DFT results

Within DFT (PBEsol), PtNiCu$_3$Al$_5$ intermetallic (space group P4mm, No. 99) is found to have a volumetric mass density of 7.446 g/cm3, a mean nearest-neighbour distance of 2.543 angstrom, an a-axis lattice constant of 2.958 angstrom, a c lattice constant of 14.76 angstrom and an average distance from the Pt site to its 8 nearest neighbors of 2.633 angstrom. Within PET-OMat-S (machine-learned potential), RuCo$_3$Ni intermetallic (space group R3m, No. 160) is found to have a bulk elastic modulus of 198 GPa. Nb$_3$TiCN$_3$ (space group P3m1, No. 156) (uniaxial strain ∥ [11$\bar{2}$0]: -2.4%) was studied in DFT-LDA, where its density of states within about 0.2 eV of the Fermi energy equals 0.413 states/eV per atom. Sn$_5$SSe$_5$Te$_4$ (space group P3m1, No. 156) (biaxial ε$_∥$ = -2%, (0001) plane) was studied in HSE06+D3(BJ), where its density of states within about 0.4 eV of the Fermi energy equals 0.183 states/eV per atom. YbCu$_2$ intermetallic (space group Fd$\bar{3}$m, No. 227) (at the lattice parameters of YbPt$_2$) was studied in r2SCAN-L (remark: 4f levels left out), where its computed energy band gap equals 0.00 eV. Within DFT-LDA, scandium aluminate (space group P6$_3$/mmc, No. 194) is found to have a harmonic average of the effective mass of holes over crystal directions of 0.830 m_0. Within optB88-vdW, HfZrB (space group P21/m) (P21/m order with 64% unlike pairs) is found to have a density of states within about 0.4 eV of the Fermi energy of 0.645 states/eV per atom. In4GaB2N7 (space group Imm2) was studied in DFT (PBEsol) (remark: doubtful: the gap is so narrow that the bands may be inverted), where its harmonic average of the effective mass of holes over crystal directions equals 1.078 m_0. RhIn$_2$ intermetallic (space group Fm$\bar{3}$m, No. 225) was studied in r2SCAN meta-GGA (remark: doubtful), where its polycrystalline shear wave velocity equals 1.901 km/s and its elastic Debye temperature θ$_D$ equals 230.7 K. Within PET-OMAD-S (machine-learned potential), the magnesium molybdenum nitride MgMoN$_2$ (space group P$\bar{6}$m2, No. 187) is found to have a Voigt–Reuss–Hill shear modulus of 96.32 GPa, a VRH-averaged elastic modulus E of 252.5 GPa, a highest Gamma-point phonon wavenumber of the calculated cell of 755.2 cm⁻¹, an energy relative to the P63/mmc ordering of 466.7 meV per atom, a Poisson's ratio (Voigt–Reuss–Hill average) of 0.311 and a v$_L$ (polycrystal) of 7.509 km/s. C$_{16}$H$_{14}$IN$_3$O$_2$ (space group P1, No. 1) was studied in HSE06+D3(BJ), where its computed energy band gap equals 3.95 eV. Al$_4$N$_2$AsSb (space group P3m1, No. 156) (5 GPa) was studied in DFT (PBEsol), where its density of states within about 0.2 eV of the Fermi energy equals 0.267 states/eV per atom. Experimentally, Sr2NiWO6 (I4/m) has a band gap of 3.17 eV (powder, diffuse reflectance). Sr2NiWO6 (space group I4/m) was studied in DFT (PBEsol), where its computed energy band gap equals 0.76 eV. Within PET-MAD-S 1.6 (machine-learned potential), the magnesium lanthanum indium silicide Mg$_2$LaInSi (space group I4mm, No. 107) is found to have a bulk elastic modulus of 61 GPa. Within DFT (PBEsol), Zn$_2$Si$_2$P$_3$Sb (space group C2, No. 5) (at the lattice parameters of Zn$_2$Si$_2$P$_3$As) is found to have an electron effective mass m* of 0.29 m_0. Ta₃ReS₈ (space group #187) was studied in LAK, where its density of states within about 0.4 eV of the Fermi energy equals 0.571 states/eV per atom. Within HSE06 hybrid DFT, Pd$_2$AgCu$_3$ intermetallic (space group P4/mmm, No. 123) is found to have a formation energy from the elements of -0.15 eV/atom. Within r2SCAN+D3(BJ), 1T'-tantalum ditelluride (space group C2/m, No. 12) (biaxial ε$_∥$ = +3%, (100) plane) is found to have a maximum first-shell bond length around tantalum of 2.911 angstrom and an out-of-plane strain normal to (100) of -2.805 %. InGaAl₃O₈ (space group #8) was studied in LAK (remark: doubtful: the average over energy may be far from the value at the Fermi level itself, and can even change the other way), where its density of states within about 0.4 eV of the Fermi energy equals 0.410 states/eV per atom. Within SevenNet-l3i5 (machine-learned potential), In$_2$Cu$_2$NiAuTi$_2$ (space group P$\bar{4}$m2, No. 115) (remark: without LO-TO splitting) is found to have an ω$_{max}$(Γ) of 211 cm⁻¹. Within r2SCAN meta-GGA, Cu$_5$MgS$_5$Se (space group P3m1, No. 156) is found to have a volumetric mass density of 4.350 g/cm3, a mean nearest-neighbour distance of 2.265 angstrom, an a-axis lattice constant of 3.737 angstrom, a c lattice constant of 18.35 angstrom and an average distance from the Cu site to its 4 nearest neighbors of 2.274 angstrom. Within MACE-MPA-0 (machine-learned potential), RhCuAl4 (space group C2/m) is found to have a Voigt–Reuss–Hill shear modulus of 47.28 GPa, a VRH-averaged elastic modulus E of 126.8 GPa, a Poisson's ratio (Voigt–Reuss–Hill average) of 0.341, a v$_L$ (polycrystal) of 6.059 km/s, a polycrystalline shear wave velocity of 2.975 km/s and an elastic Debye temperature θ$_D$ of 410.6 K. Experiment gives La2NiO4 (phase not stated) an ordered moment of 1.68 μB (for Ni, neutron diffraction). Within HISS, La2NiO4 (space group I4/mmm) is found to have a maximum local spin moment of 1.683 μB. Within rVV10, C$_{10}$H$_{24}$N$_2$NiO$_6$ (space group C2, No. 5) (4 GPa) is found to have a computed energy band gap of 1.64 eV. Within PET-OMat-S (machine-learned potential), the barium silver aluminum selenide BaAg$_2$AlSe$_4$ (space group I222, No. 23) (remark: without LO-TO splitting) is found to have an ω$_{max}$(Γ) of 334 cm⁻¹. Within DFT (PBEsol), GeWF$_6$ (space group R$\bar{3}$, No. 148) is found to have a formation energy from the elements of -2.09 eV/atom. AgBiTe2 (space group I-42d) was studied in TM, where its formation energy from the elements equals 0.08 eV/atom. Ti$_2$Rh intermetallic (space group I4/mmm, No. 139) (uniaxial strain ∥ [001]: -3%) was studied in MS-PBEl, where its density of states within about 0.2 eV of the Fermi energy equals 0.460 states/eV per atom, its ⟨v$_F$⟩ equals 4.024 10⁵ m/s, its E$_{strain}$ equals 8.702 meV per atom and its σ$_{uniaxial}$ (tensile > 0) equals -5.809 GPa. the tungsten arsenide WAs (space group Cmcm, No. 63) was studied in r2SCAN meta-GGA, where its volumetric mass density equals 13.55 g/cm3, its mean nearest-neighbour distance equals 2.574 angstrom, its a-axis lattice constant equals 3.265 angstrom, its b equals 9.012 angstrom, its c lattice constant equals 12.94 angstrom and its d$_{avg}$ (W site to first-shell neighbours) equals 2.613 angstrom. MgZn4Se5 (space group I4/mmm) was studied in r2SCAN meta-GGA, where its formation energy from the elements equals -0.71 eV/atom. Within SCAN, Zr$_3$Pd$_3$Al$_2$Ga intermetallic (space group Amm2, No. 38) (50% unlike-species pairs, Amm2 ordering) (remark: doubtful: it includes the strain energy of another functional's geometry) is found to have a formation energy from the elements of -0.93 eV/atom. Sc$_8$Fe$_2$InGa$_5$ intermetallic (space group I4/mmm, No. 139) was studied in r2SCAN meta-GGA, where its formation energy from the elements equals -0.48 eV/atom.